Computed values

According to GGA-PBEsol, Al₃B₂GaN₆ (space group #156) (at a pressure of 8 GPa) has a relative volume change of -3.311 %. At the r²SCAN level, As (space group Pm-3m) (remark: doubtful) shows a near-Fermi-level density of states (DOS, window half-width ≈ 0.2 eV) of 0.400 states/eV per atom. According to GGA-PBE, BrClLiNa (space group #160) (biaxial ε_∥ = -1.5%, (0001) plane) has a static k value of 11.1. At the MACE-MPA-0 (machine-learned potential) level, MgCdZn2O4 (space group P3m1) shows an arithmetic mean of the Voigt and Reuss shear moduli of 30.65 GPa, a Hill-averaged Young's modulus of 84.05 GPa, a c11 of 150.0 GPa, a c12 of 85.45 GPa, a c13 of 83.60 GPa and a c33 of 172.8 GPa. According to GGA-PBE, CoNi₃O₄ (space group #65) (uniaxially strained by +1% along [001]) has a first-shell Co bond distance (max.) of 2.153 Å and a mean ε_trans of -0.364 %. At the TPSS level, clinopyroxene magnesium metagermanate (at a pressure of 6 GPa) shows a directionally averaged hole effective mass (harmonic mean) of 1.984 m_e. According to rev-vdW-DF2, TaMoRe2 (space group P2/m) (remark: doubtful: it includes the strain energy of another functional's geometry) has a formation energy from the elements of -0.06 eV atom⁻¹. At the GGA-PBE level, O₄TiV (space group #119) (-3.6% strain along [001], no Poisson relaxation) shows a magnetic moment per atom of 0.16 μB/atom. According to GGA-PBE, O₈SiSn₃ (space group #148) (uniaxially strained by +2% along [11-20]) has an E(ε) − E(0) of 3.541 meV per atom and a σ_uniaxial (tensile > 0) of 5.577 GPa. According to GGA-PBEsol, LaAgO2 (space group R-3m) (-2% uniaxial strain along [0001]) has an E(ε) − E(0) of 3.604 meV per atom and a σ_uniaxial (tensile > 0) of -2.936 GPa. According to r²SCAN, matlockite-type neodymium oxychloride has a theoretical electronic band gap of 1.58 eV. Measurements on NdOCl (P4/nmm) find a band gap of 4.57 eV (nanostructure). According to GGA-PBEsol, BaYSiH (space group P-6m2) (remark: without LO-TO splitting) has a maximum zone-center phonon frequency (no LO-TO splitting) of 792 1/cm. According to GGA-PBEsol, pyrochlore Lu2Ti2O7 (space group Fd-3m) (at 4 GPa) has an average volume per atom of 11.1 Å^3/atom. At the TPSS level, SnPtSe4 (space group P3m1) (remark: doubtful: it includes the strain energy of another functional's geometry) shows a formation energy from the elements of -0.36 eV atom⁻¹. At the GGA-PBE level, KLiBi2O6 (space group R32) (remark: doubtful: it includes the strain energy of another functional's geometry) shows a formation energy from the elements of -1.07 eV atom⁻¹. At the GGA-PBEsol level, blue gold (AuIn₂) (+1% biaxial strain parallel to (001), zero out-of-plane strain) shows a near-Fermi-level density of states (DOS, window half-width ≈ 0.2 eV) of 0.352 states/eV per atom, a ⟨v_F⟩ of 11.30 10⁵ m/s, an E(ε) − E(0) of 1.753 meV per atom and an average of the two in-plane principal stresses (tension taken as positive) of 1.496 GPa. At the Tersoff (force field) level, Ge3Si11 (space group Imm2) (at 6 GPa) shows an average volume per atom of 19.4 Å^3/atom. According to GGA-PBE, Co2Ni3Si10 (space group C2/m) (+1% biaxial strain in the (001) plane) has an average volume per atom of 13.2 Å^3/atom. At the GGA-PBE level, L12 GaPt₃ (+4.5% strain along [001], no Poisson relaxation) shows a near-Fermi-level density of states (DOS, window half-width ≈ 0.2 eV) of 0.750 states/eV per atom, a ⟨v_F⟩ of 3.216 10⁵ m/s and a σ_uniaxial (tensile > 0) of 11.80 GPa. According to r²SCAN, AlMn₂SbY₂ (space group #38) has a near-Fermi-level density of states (DOS, window half-width ≈ 0.2 eV) of 0.477 states/eV per atom, a spin polarization P close to the Fermi level of -13.05 % and a maximum spin magnetic moment on a single atom of 3.901 μ_B. At the GGA-PBEsol level, Ge₃Si₂Sn₃ (space group #25) (uniaxially strained by +2% along [010]) shows a first-shell Si bond distance (max.) of 2.609 Å and a mean ε_trans of -0.468 %. At the GGA-PBE level, AsBrCaCd (space group #25) shows an average volume per atom of 36.5 Å^3/atom. According to PET-OMat-S (machine-learned potential), N₃Nb₂V (space group #71) (at a pressure of 1.5 GPa) has an average volume per atom of 10.3 Å^3/atom. According to GGA-PBEsol, Ge₂SbTe₅Y (space group #156) (P3m1 chemical order, 10% hetero-pairs) has a near-Fermi-level density of states (DOS, window half-width ≈ 0.4 eV) of 0.514 states/eV per atom.